First-principles data

When CH2P4 (P1) is calculated with rVV10 (remark: without LO-TO splitting), the highest-frequency Γ mode without LO–TO splitting is 3057 cm^-1.

When Pb3SnS4 (lead tin sulfide) (R-3m) ((0001) biaxial strain, ε = +1.2%) is calculated with PBEsol (remark: without LO-TO splitting), the highest-frequency Γ mode without LO–TO splitting is 230 cm^-1.

When AgBiF4 (silver bismuth fluoride) (P4/mmm) is calculated with LDA (remark: without LO-TO splitting), the highest-frequency Γ mode without LO–TO splitting is 373 cm^-1.

We ran PET-OMAD-S (machine-learned potential) on WMo2Ta intermetallic (P4/mmm) (remark: without LO-TO splitting) and found that its highest-frequency Γ mode without LO–TO splitting is 255 cm^-1.

We ran LDA on Pb3Hg2SeTe4 (R-3m) (remark: without LO-TO splitting) and found that its highest-frequency Γ mode without LO–TO splitting is 129 cm^-1.

When BaCdIn3 (I-4m2) (+2% uniaxial strain along [100]) is calculated with PET-MAD-S 1.6 (machine-learned potential) (remark: without LO-TO splitting), the highest-frequency Γ mode without LO–TO splitting is 157 cm^-1.

We ran SevenNet-l3i5 (machine-learned potential) on Ta2TiCN2 (Ama2) (remark: without LO-TO splitting) and found that its highest-frequency Γ mode without LO–TO splitting is 751 cm^-1.

When In5PAs3Sb (R3m) is calculated with PET-OMat-S+D3(BJ) (machine-learned potential) (remark: without LO-TO splitting), the highest-frequency Γ mode without LO–TO splitting is 302 cm^-1.

When ordered Sn0.25Si0.75 (P-6m2) (ε_[0001] = +1%, uniaxial) is calculated with PBEsol (remark: without LO-TO splitting), the highest-frequency Γ mode without LO–TO splitting is 454 cm^-1.

We ran HSE06 on HfTi3Zr4N2 (hafnium titanium zirconium nitride) (Fmmm) (remark: without LO-TO splitting) and found that its highest-frequency Γ mode without LO–TO splitting is 535 cm^-1.

We ran PBEsol on Zn2InPN4 (I-4) (remark: without LO-TO splitting) and found that its highest-frequency Γ mode without LO–TO splitting is 851 cm^-1.

When ZrTiPt2Cu2In2 (P-4m2) is calculated with MACE-MPA-0 (machine-learned potential) (remark: without LO-TO splitting), the highest-frequency Γ mode without LO–TO splitting is 203 cm^-1.

We ran HSE06+D3(BJ) on AsSeBr (R3m) (remark: without LO-TO splitting) and found that its highest-frequency Γ mode without LO–TO splitting is 280 cm^-1.

We ran PET-MAD-S 1.6 (machine-learned potential) on Sr3Hf3Sb2P4 (P-1) (on the lattice of Ba3Hf3Sb2P4) (remark: without LO-TO splitting) and found that its highest-frequency Γ mode without LO–TO splitting is 296 cm^-1.

We ran r2SCAN+D3(BJ) on RaP2O6 (P-31m) (remark: without LO-TO splitting) and found that its highest-frequency Γ mode without LO–TO splitting is 915 cm^-1.

When LaTeO3F (P-1) (ε_[100] = +1%, uniaxial) is calculated with PBEsol (remark: without LO-TO splitting), the highest-frequency Γ mode without LO–TO splitting is 761 cm^-1.

When Ta2ZnAl (Amm2) (+1% biaxial strain in the (001) plane) is calculated with PBEsol (remark: without LO-TO splitting), the highest-frequency Γ mode without LO–TO splitting is 375 cm^-1.

When Sc3GaO (scandium gallium oxide) (P6_3/mmc) is calculated with PBEsol (remark: without LO-TO splitting), the highest-frequency Γ mode without LO–TO splitting is 609 cm^-1.

When Mg2Cd2HgTe5 (magnesium cadmium mercury telluride) (R3m) (4.5 GPa) is calculated with PBEsol (remark: without LO-TO splitting), the highest-frequency Γ mode without LO–TO splitting is 299 cm^-1.

We ran r²SCAN on NbCrN (P4/nmm) (+3% shear strain between [100] and [001]) (remark: without LO-TO splitting) and found that its highest-frequency Γ mode without LO–TO splitting is 576 cm^-1.

When CdZn5SSe5 (Cm) (strained +1.2% in shear between [001] and [010]) is calculated with PBEsol (remark: without LO-TO splitting), the highest-frequency Γ mode without LO–TO splitting is 307 cm^-1.

We ran HSE06 on Au3Cu (Pm-3m) (+1.2% shear strain between [110] and [001]) (remark: without LO-TO splitting) and found that its highest-frequency Γ mode without LO–TO splitting is 156 cm^-1.

We ran PBEsol on LaZrPd2Ge2 (lanthanum zirconium palladium germanide) (P-3m1) (remark: without LO-TO splitting) and found that its highest-frequency Γ mode without LO–TO splitting is 221 cm^-1.

When Cs5H3F2 (C2/m) ((001) biaxial strain, ε = +2.4%) is calculated with PBEsol (remark: without LO-TO splitting), the highest-frequency Γ mode without LO–TO splitting is 631 cm^-1.

When La2TiNbGe2 (lanthanum titanium niobium germanide) (P-4m2) ((001) biaxial strain, ε = +2%) is calculated with r²SCAN (remark: without LO-TO splitting), the highest-frequency Γ mode without LO–TO splitting is 239 cm^-1.

When alpha-N (Pa-3) (1 GPa) is calculated with vdW-DF-cx (remark: without LO-TO splitting), the highest-frequency Γ mode without LO–TO splitting is 2267 cm^-1. Experimentally, N2 (Pa-3) at ambient pressure has a highest zone-centre phonon of 2328 cm⁻¹ (Raman).

We ran PET-OMAD-S (machine-learned potential) on chalcopyrite MgSiAs2 (remark: without LO-TO splitting) and found that its highest-frequency Γ mode without LO–TO splitting is 385 cm^-1.

When Ta4W5 intermetallic (P-3m1) is calculated with MACE-MPA-0 (machine-learned potential) (remark: without LO-TO splitting), the highest-frequency Γ mode without LO–TO splitting is 181 cm^-1.

When CaYSeS (R3m) (+1.2% shear strain between [0001] and [1-100]) is calculated with HSE06 (remark: without LO-TO splitting), the highest-frequency Γ mode without LO–TO splitting is 281 cm^-1.

When Hg5SSeTe3 (R3m) is calculated with PET-MAD-S 1.6 (machine-learned potential) (remark: without LO-TO splitting), the highest-frequency Γ mode without LO–TO splitting is 240 cm^-1.

When Zr3PtRh2Zn3 intermetallic (P-62m) is calculated with PET-OMat-S (machine-learned potential) (remark: without LO-TO splitting), the highest-frequency Γ mode without LO–TO splitting is 215 cm^-1.

We ran PBEsol on Rb2HfBr4I2 (C2/m) (remark: without LO-TO splitting) and found that its highest-frequency Γ mode without LO–TO splitting is 196 cm^-1.